Cu2O (Pn-3m): calculated and measured properties

Shear modulus
- measured: 10.35 GPa (cuprite)
- calculated, r2SCAN+U+rVV10: 4 GPa
- calculated, MACE-MPA-0 (machine-learned potential): 8.61 GPa
- calculated, GGA-PBE: 8.06 GPa
- calculated, LDA: 3.83 GPa
- calculated, GGA-PBEsol: 5.62 GPa
- calculated, HSE: 11 GPa
- calculated, PBE+D3(BJ): 4.89 GPa
- calculated, rev-vdW-DF2: 7.31 GPa
- calculated, r²SCAN: 7.36 GPa
- calculated, PET-MAD-S 1.6 (machine-learned potential): 9.36 GPa
- calculated, CHGNet 0.3.0 (machine-learned potential): 1.67 GPa
- calculated, r2SCAN+rVV10: 6 GPa
- calculated, optB88-vdW: 3.85 GPa
- calculated, r2SCAN+D4: 6.52 GPa

Bulk modulus
- measured: 112 GPa (cuprite, simple cubic, quoted earlier experiment)
- calculated, r²SCAN: 127 GPa
- calculated, LDA: 146.5 GPa
- calculated, r2SCAN+D4: 133.1 GPa
- calculated, revPBE: 98.84 GPa
- calculated, rev-vdW-DF2: 118.9 GPa
- calculated, CHGNet 0.3.0 (machine-learned potential): 140.9 GPa
- calculated, RPBE: 104.3 GPa
- calculated, r2SCAN+U: 120 GPa
- calculated, MACE-MPA-0 (machine-learned potential): 115.1 GPa
- calculated, GGA-PBE: 111.8 GPa
- calculated, WC: 131.2 GPa
- calculated, GGA-PBEsol: 130.2 GPa
- calculated, PBE+U: 98.43 GPa
- calculated, HSE: 113 GPa

Cohesive energy
- measured: 1094.4 kJ/mol, or 3.7809 eV per atom (standard enthalpy of atomisation at 298 K)
- calculated, GGA-PBE: 3.78 eV/atom
- calculated, r²SCAN: 4.03 eV/atom
- calculated, the RPA on formation and cohesion (on PBE's orbitals): 3.48 eV/atom
- calculated, the RPA on formation and cohesion (on PBEsol's orbitals): 3.46 eV/atom
- calculated, r2SCAN+rVV10: 4.19 eV/atom